Calculated properties

[PBE+U] Cd4NiO5 in R-3m: volume per atom = 12.8 Å³/atom
[DFT (r2SCAN)] tetragonal Th2AsPTe2 in P-4m2, #115: volume per atom = 27.2 Å³/atom
[MACE-MPA-0 (machine-learned potential)] Mn3PO7 in R3m: volume per atom = 12.3 Å³/atom
[DFT (PBEsol)] monoclinic TiZrHf2O8 in Pm, #6, uniaxial [010] strain of -0.8%: volume per atom = 11.0 Å³/atom
[DFT (r2SCAN)] rhombohedral Cu4SrAs2 in R-3m, #166, (0001) in-plane biaxial strain of -3%: volume per atom = 16.2 Å³/atom [lab value: unstrained Cu4SrAs2 (R-3m): volume 17.08 Å³/atom (diffraction)]
[DFT (PBEsol)] tetragonal TiHfSr2O6 in I4/m, #87, (001) in-plane biaxial strain of +1.5%: volume per atom = 12.9 Å³/atom
[DFT (LDA)] tetragonal SnSi4Ge5 in I-4, #82: volume per atom = 21.7 Å³/atom
[DFT (r2SCAN)] rhombohedral ZrLa4Si2O12 in R-3, #148: volume per atom = 11.8 Å³/atom
[rev-vdW-DF2] beta-H2CoO2, (0001) in-plane biaxial strain of -1%: volume per atom = 7.6 Å³/atom
[DFT (PBE)] tetragonal MgCl2 in P4_2/mnm, #136, (001) in-plane biaxial strain of -1%: volume per atom = 22.2 Å³/atom [lab value: unstrained MgCl2 (P-3m1): volume 22.68 Å³/atom (diffraction)]
[PET-OMat-S (machine-learned potential)] KMgSb in P4/nmm: volume per atom = 32.6 Å³/atom [lab value: volume 31.65 Å³/atom (diffraction)]
[DFT (LDA)] monoclinic Ga4AsSb3 in Cm, #8, pressure: 1.5 GPa: volume per atom = 26.1 Å³/atom
[PET-OMat-S (machine-learned potential)] hexagonal InMo3Se3 in P6_3/m, #176, uniaxial [11-20] strain of -3%: volume per atom = 22.6 Å³/atom
[DFT (PBE)] trigonal Al3PAs2 in P3m1, #156: volume per atom = 22.6 Å³/atom
[PBE+D3(BJ)] InB7N8 in Cm: volume per atom = 11.0 Å³/atom
[PBE+D3] hexagonal GaS, (0001) in-plane biaxial strain of +1.5%: volume per atom = 22.6 Å³/atom [lab value: unstrained GaS (P63/mmc): volume 21.57 Å³/atom (diffraction)]